Computed values

Within DFT (PBE), AlMg$_{14}$Sb in P$\bar{6}$m2, hexagonal ((10$\bar{1}$0)-plane biaxial strain: -3.6%) is found to have a volume of 21.6 Å³ per atom.

ordered Mg$_{0.25}$Zn$_{0.75}$O in Cm, monoclinic (Cm site ordering, fraction of unlike pairs = 46%) was studied in SevenNet-0+D3(BJ) (machine-learned potential), where its volume equals 12.1 Å³ per atom.

Within PET-OMAD-S (machine-learned potential), ordered W$_{0.5}$Mo$_{0.5}$N in Imm2, orthorhombic (-2% [100] uniaxial strain) is found to have a volume of 9.9 Å³ per atom.

Ni$_5$V$_3$C$_2$ in P4/mbm, tetragonal was studied in DFT (PBE), where its volume equals 10.3 Å³ per atom.

PbCd2SSe2 in P-3m1 was studied in r2SCAN meta-GGA, where its volume equals 24.0 Å³ per atom.

Within DFT (PBEsol), neodymium cuprate in Fmmm is found to have a volume of 12.4 Å³ per atom. In the lab, Nd2CuO4 (I4/mmm) shows a volume of 13.57 Å³/atom (293 K, diffraction).

GeSi3 in Pm was studied in DFT-LDA, where its volume equals 20.1 Å³ per atom.

Within PET-OMat-S (machine-learned potential), ilmenite-type ZnGeO$_3$ is found to have a volume of 10.3 Å³ per atom.

Within Buckingham (force field), TiO$_2$-B is found to have a volume of 11.9 Å³ per atom. Experiment gives TiO2 (P42/mnm) a volume of 10.41 Å³/atom (diffraction).

Within DFT (PBEsol), ZrTaC2 in R-3m (+2.4% uniaxial strain along [0001]) is found to have a volume of 11.9 Å³ per atom.

Within MACE-MPA-0 (machine-learned potential), Cs$_2$Te in P6$_3$/mmc, hexagonal is found to have a volume of 51.8 Å³ per atom.

Within PET-OMAD-S (machine-learned potential), β-Ta in P4$_2$/mnm, tetragonal is found to have a volume of 18.0 Å³ per atom. In experiments on Ta (P-421m), the volume is 18.41 Å³/atom (diffraction).

HfZrN2 in C2/m was studied in DFT (PBEsol), where its volume equals 11.6 Å³ per atom.

Within MACE-MPA-0 (machine-learned potential), GaScO$_3$ in R3c, rhombohedral is found to have a volume of 11.0 Å³ per atom.

NbSc$_2$SrO$_6$ in R32, rhombohedral was studied in DFT (PBEsol), where its volume equals 12.5 Å³ per atom.

Within DFT (PBEsol), Ga$_2$Mn$_3$Lu$_3$Si in P$\bar{6}$, hexagonal ((0001)-plane biaxial strain: -2%) is found to have a volume of 16.9 Å³ per atom. Measurements on unstrained Ga2Mn3Lu3Si (P-62m) find a volume of 18.78 Å³/atom (diffraction).

Within LAK, ordered AlP$_{0.25}$As$_{0.75}$ in Pmm2, orthorhombic ((001)-plane biaxial strain: +1%) is found to have a volume of 23.1 Å³ per atom.

Al2PAs in R3m (-1% biaxial strain in the (0001) plane) was studied in r2SCAN meta-GGA, where its volume equals 21.4 Å³ per atom.

Within PET-MAD-S 1.6 (machine-learned potential), ordered Ta$_{0.5}$Nb$_{0.5}$N in Pmm2, orthorhombic ((100)-plane biaxial strain: +1.2%) is found to have a volume of 11.1 Å³ per atom.

Within r2SCAN meta-GGA, BiCu$_3$ in Fm$\bar{3}$m, cubic is found to have a volume of 15.9 Å³ per atom.

Within DFT-LDA, Pt$_3$SSe$_5$ in P3m1, trigonal ((0001)-plane biaxial strain: +2%) is found to have a volume of 19.1 Å³ per atom.

Fe$_3$TiO$_6$ in R3, rhombohedral was studied in DFT (PBE), where its volume equals 10.3 Å³ per atom.

Within revPBE, NaLiTaNbO6 in R3 (+1.5% biaxial strain in the (11-20) plane) is found to have a volume of 12.3 Å³ per atom.

CoSr$_2$Si$_2$O$_7$ in P$\bar{4}$2$_1$m, tetragonal was studied in PBE+U, where its volume equals 14.3 Å³ per atom.

ordered Hf$_{0.5}$Zr$_{0.5}$VSi$_2$ in Pmm2, orthorhombic was studied in DFT (PBEsol), where its volume equals 15.3 Å³ per atom.

CrP in Fm-3m was studied in DFT (PBE), where its volume equals 14.6 Å³ per atom. In the lab, CrP (Pnma) shows a volume of 12.47 Å³/atom (diffraction).

Sb$_2$AlAs$_3$ in P3m1, trigonal was studied in PBE+D3 (remark: doubtful: it relaxed to a cell whose proportions differ from the given one's by over 8%), where its volume equals 29.7 Å³ per atom.

cubic perovskite TiSrO$_3$ was studied in r2SCAN+D3(BJ), where its volume equals 11.8 Å³ per atom. Measurements on it find a volume of 11.85 Å³/atom (diffraction).

Within PET-OMat-S (machine-learned potential), AlTa$_4$C$_3$ MAX phase is found to have a volume of 12.9 Å³ per atom. When it is measured, the volume is 12.64 Å³/atom (293 K, diffraction).

Within DFT (PBE), CoFe$_2$Mn in P2/m, monoclinic ((001)-plane biaxial strain: -2%) is found to have a volume of 11.1 Å³ per atom.

Within PET-MAD-S 1.6 (machine-learned potential), Al4P3As in Amm2 (+2% biaxial strain in the (001) plane) is found to have a volume of 21.5 Å³ per atom.

Ni$_2$Rh$_2$Y$_3$Ge$_4$ in Immm, orthorhombic was studied in DFT (PBE), where its volume equals 18.4 Å³ per atom.